{"compound": "LiNbO3-type MgTiO3", "method": "PBEsol", "volume [Å³ per atom]": 10.2, "lab value": "MgTiO3 (R-3): volume 10.26 Å³/atom (diffraction)"}
{"compound": "ordered Mo0.5W0.5O3", "space_group": "P3", "system": "2 + 2 superlattice", "method": "LDA", "volume [Å³ per atom]": 11.5}
{"compound": "K6 O1 S1 Se1", "space_group": "P3m1", "system": "1 + 1 superlattice", "method": "r2SCAN", "volume [Å³ per atom]": 27.6}
{"compound": "Ag1 Cu1", "space_group": "R-3m", "method": "PBEsol", "volume [Å³ per atom]": 14.2}
{"compound": "Au1 Bi1 La1 Sb1", "space_group": "Pmm2", "method": "PBEsol", "volume [Å³ per atom]": 26.1}
{"compound": "Ca6S5", "space_group": "C2/m", "method": "PET-OMAD-S (machine-learned potential)", "volume [Å³ per atom]": 23.9}
{"compound": "Ag1 P1 Se1", "space_group": "Pnma", "method": "PBEsol", "volume [Å³ per atom]": 22.0}
{"compound": "Au1 Bi2 Cu1 Sr4", "space_group": "P4/mmm", "system": "1 + 1 superlattice", "method": "PET-MAD-S 1.6+D3(BJ) (machine-learned potential)", "volume [Å³ per atom]": 30.8}
{"compound": "MnAg4ZnAl2", "space_group": "P4/mmm", "method": "PET-OMat-S (machine-learned potential)", "volume [Å³ per atom]": 16.3}
{"compound": "AlGaN2", "space_group": "R3m", "system": "1 + 1 superlattice", "method": "HSE06", "volume [Å³ per atom]": 10.9}
{"compound": "Cs4Cd4P2BiSb", "space_group": "P4mm", "system": "1 + 1 superlattice", "method": "PET-OMat-S (machine-learned potential)", "volume [Å³ per atom]": 35.3}
{"compound": "Cr1 Fe1 Ni8", "space_group": "P4/m", "system": "1 + 1 superlattice", "method": "MEAM (force field)", "volume [Å³ per atom]": 11.1}
{"compound": "Ag1 Pb1 Sm1", "space_group": "P63mc", "method": "SevenNet-l3i5 (machine-learned potential)", "volume [Å³ per atom]": 26.2}
{"compound": "Pd1 Sn4", "space_group": "Ccce", "method": "SCAN", "volume [Å³ per atom]": 23.9, "lab value": "volume 23.55 Å³/atom (diffraction)"}
{"compound": "TlAgS", "space_group": "P4/nmm", "method": "HSE06", "volume [Å³ per atom]": 24.7}
{"compound": "CdHgS2", "space_group": "R-3m", "method": "r2SCAN", "volume [Å³ per atom]": 20.7}
{"compound": "ordered W0.5Mo0.5Rh", "space_group": "P4/mmm", "method": "PET-OMat-S (machine-learned potential)", "volume [Å³ per atom]": 14.9}
{"compound": "Au1 Cu1 Hf2 Sc4", "space_group": "Pmmm", "system": "1 + 1 superlattice", "method": "PET-OMat-S (machine-learned potential)", "volume [Å³ per atom]": 20.8}
{"compound": "TiNbPd4Al2", "space_group": "P-6m2", "system": "1 + 1 superlattice", "method": "PBEsol", "volume [Å³ per atom]": 15.7}
{"compound": "La2 P1 Se2 Te1 Y2", "space_group": "Pm", "system": "1 + 1 superlattice", "method": "PBEsol", "volume [Å³ per atom]": 26.2}
{"compound": "Ag3 Cu2 Zr1", "space_group": "Imm2", "method": "MACE-MPA-0 (machine-learned potential)", "volume [Å³ per atom]": 16.6}
{"compound": "TaMoIr4Co2", "space_group": "Pm", "system": "1 + 1 superlattice", "method": "r2SCAN", "volume [Å³ per atom]": 13.8}
{"compound": "Pd2 Zn1 Zr1", "space_group": "P63/mmc", "method": "PET-OMAD-S (machine-learned potential)", "volume [Å³ per atom]": 16.6}
{"compound": "Cu2 Pd3 Sb1", "space_group": "Cmmm", "method": "HSE06", "volume [Å³ per atom]": 14.9}